## Mg3FeO4(OH) in P-3m1, trigonal
r²SCAN+rVV10 results
largest atomic magnetic moment: 3.47 Bohr magnetons
saturation magnetic polarisation Js: 0.00 T
energy by which FM order is favored over the best competing order: -341 meV per magnetic atom

## CaNi2O4 in P21/m
r²SCAN+U results
largest atomic magnetic moment: 1.65 Bohr magnetons
saturation magnetic polarisation Js: 0.00 T
energy by which FM order is favored over the best competing order: -2.6 meV per magnetic atom

## CmAu in Pnma, orthorhombic
DFT (r2SCAN) results
largest atomic magnetic moment: 6.92 Bohr magnetons
saturation magnetic polarisation Js: 0.00 T
absolute spin polarisation at the Fermi level: 0.0 %
energy by which FM order is favored over the best competing order: -35 meV per magnetic atom

## CdMnGa4S8 in P-4
r²SCAN+rVV10 results
largest atomic magnetic moment: 4.21 Bohr magnetons
saturation magnetic polarisation Js: 0.00 T
energy by which FM order is favored over the best competing order: -5 meV per magnetic atom

## CaMnO2(OH)2 in C2/c, monoclinic
DFT (PBE) results
largest atomic magnetic moment: 2.36 Bohr magnetons
saturation magnetic polarisation Js: 0.00 T
energy by which FM order is favored over the best competing order: -58 meV per magnetic atom

## ZrCrRh6C in F-43m
DFT (PBE) results
largest atomic magnetic moment: 2.85 Bohr magnetons
saturation magnetic polarisation Js: 0.21 T
absolute spin polarisation at the Fermi level: 25 %
energy by which FM order is favored over the best competing order: 193 meV per magnetic atom

## Cr6PtSi in Pm-3, cubic
DFT (r2SCAN) results
largest atomic magnetic moment: 2.60 Bohr magnetons
saturation magnetic polarisation Js: 0.00 T
absolute spin polarisation at the Fermi level: 0.0 %
energy by which FM order is favored over the best competing order: -162 meV per magnetic atom

## CaCo3(P2O7)2 in P21/c, monoclinic
r²SCAN+U results
largest atomic magnetic moment: 2.64 Bohr magnetons
saturation magnetic polarisation Js: 0.00 T
energy by which FM order is favored over the best competing order: -2 meV per magnetic atom

## LuY2Ge2 in P4/mbm, tetragonal
DFT (r2SCAN) results
remark: the magnetic order is undecided
largest atomic magnetic moment: 0.05 Bohr magnetons
saturation magnetic polarisation Js: 0.03 T
absolute spin polarisation at the Fermi level: 9 %
energy by which FM order is favored over the best competing order: 0.1 meV per magnetic atom

## K2HgPdF6 in R-3, rhombohedral
DFT (r2SCAN) results
largest atomic magnetic moment: 1.35 Bohr magnetons
saturation magnetic polarisation Js: 0.00 T
energy by which FM order is favored over the best competing order: -34.1 meV per magnetic atom

## Na3Cu2SbO6 in C2/m
DFT (r2SCAN) results
largest atomic magnetic moment: 0.66 Bohr magnetons
saturation magnetic polarisation Js: 0.00 T
energy by which FM order is favored over the best competing order: -10 meV per magnetic atom

## rock-salt rhodium monohydride
DFT (r2SCAN) results
largest atomic magnetic moment: 0.69 Bohr magnetons
saturation magnetic polarisation Js: 0.57 T
absolute spin polarisation at the Fermi level: 50 %
energy by which FM order is favored over the best competing order: 34 meV per magnetic atom

## Cu2O(PO4) in C2/m
DFT (r2SCAN) results
largest atomic magnetic moment: 0.74 Bohr magnetons
saturation magnetic polarisation Js: 0.00 T
energy by which FM order is favored over the best competing order: -9 meV per magnetic atom

## Li2MnSiO4 (dilithium manganese silicate) in P1, triclinic
r²SCAN+U results
largest atomic magnetic moment: 4.04 Bohr magnetons
saturation magnetic polarisation Js: 0.00 T
energy by which FM order is favored over the best competing order: -51 meV per magnetic atom

## V5B4S4 in C2/m, monoclinic
DFT (PBE) results
largest atomic magnetic moment: 1.05 Bohr magnetons
saturation magnetic polarisation Js: 0.00 T
absolute spin polarisation at the Fermi level: 0.0 %
energy by which FM order is favored over the best competing order: -23 meV per magnetic atom

## KMnP in P4/nmm
r²SCAN+rVV10 results
largest atomic magnetic moment: 3.89 Bohr magnetons
saturation magnetic polarisation Js: 0.00 T
energy by which FM order is favored over the best competing order: -472.4 meV per magnetic atom
experiment: ordered moment = 3.96 μB (powder, for Mn, 12 K, neutron diffraction)

## Li3Cr3TiO8 in R-3m, rhombohedral
DFT (r2SCAN) results
largest atomic magnetic moment: 2.39 Bohr magnetons
saturation magnetic polarisation Js: 0.00 T
energy by which FM order is favored over the best competing order: -43 meV per magnetic atom

## CoFe2S6 in P21
r²SCAN+rVV10 results
largest atomic magnetic moment: 0.99 Bohr magnetons
saturation magnetic polarisation Js: 0.09 T
absolute spin polarisation at the Fermi level: 100 %
energy by which FM order is favored over the best competing order: 17 meV per magnetic atom

## Co2NiBe5 in P4/mmm, tetragonal
DFT (r2SCAN) results
remark: the magnetic order is undecided
largest atomic magnetic moment: 0.15 Bohr magnetons
saturation magnetic polarisation Js: 0.02 T
absolute spin polarisation at the Fermi level: 8 %
energy by which FM order is favored over the best competing order: 2 meV per magnetic atom

## Gd3ZnAl in P42nm, tetragonal
DFT (PBE) results
largest atomic magnetic moment: 7.38 Bohr magnetons
saturation magnetic polarisation Js: 2.09 T
absolute spin polarisation at the Fermi level: 10 %
energy by which FM order is favored over the best competing order: 23 meV per magnetic atom

## LiNiF3 in R-3, rhombohedral
r²SCAN+U results
largest atomic magnetic moment: 1.75 Bohr magnetons
saturation magnetic polarisation Js: 0.00 T
energy by which FM order is favored over the best competing order: -24.9 meV per magnetic atom

## Rb2LiTc2O8 in C2
DFT (r2SCAN) results
largest atomic magnetic moment: 0.37 Bohr magnetons
saturation magnetic polarisation Js: 0.00 T
energy by which FM order is favored over the best competing order: -2 meV per magnetic atom

## KMn2O4 in P21/m, monoclinic
DFT (PBE) results
largest atomic magnetic moment: 2.12 Bohr magnetons
saturation magnetic polarisation Js: 0.64 T
absolute spin polarisation at the Fermi level: 100 %
energy by which FM order is favored over the best competing order: 0.0 meV per magnetic atom

## Sr4Sn3VO12 in P1, triclinic
r²SCAN+U results
remark: the magnetic order is undecided
largest atomic magnetic moment: 0.74 Bohr magnetons
saturation magnetic polarisation Js: 0.05 T
energy by which FM order is favored over the best competing order: 0.0 meV per magnetic atom